{"compound": "cubic perovskite F3RbZn", "method": "WC+SOC", "remark": "doubtful", "directional harmonic mean hole mass ⟨1/m_h*⟩⁻¹ [m_0]": 1.148}
{"compound": "stishovite (O2Si)", "space_group": "P42/mnm", "method": "DFT-LDA", "directional harmonic mean hole mass ⟨1/m_h*⟩⁻¹ [m_0]": 1.264}
{"compound": "Si3Sr5", "space_group": "I4/mcm", "method": "DFT (PBEsol)", "volume per atom [Å³/atom]": 31, "experiment": "volume 32.17 Å³/atom (298 K, diffraction)"}
{"compound": "LiAg5Sn2", "space_group": "Pm", "method": "DFT (PBEsol)", "volume per atom [Å³/atom]": 18}
{"compound": "cubic BaO3Zr", "space_group": "Pm-3m", "system": "+2% uniaxial strain along [111]", "method": "DFT (PBEsol)", "calculated minimum direct energy gap [eV]": 3.235, "experiment": "unstrained BaO3Zr (cubic perovskite, Pm-3m): smallest direct gap 4.86 eV (UV-visible transmittance)"}
{"compound": "zinc-blende SZn", "method": "GW (G0W0@PBE)", "calculated minimum direct energy gap [eV]": 3.335, "experiment": "band gap 3.66 eV (β)"}
{"compound": "HfO4V", "space_group": "Cmmm", "system": "+0.75% uniaxial strain along [001]", "method": "DFT (r2SCAN)", "net magnetic moment μ [μB/atom]": 0.2}
{"compound": "diamond (C)", "system": "+1% biaxial strain in the (110) plane", "method": "DFT (PBE)", "elastic strain energy [meV per atom]": 3.865, "average in-plane normal stress (+ tensile, − compressive) [GPa]": 11.66}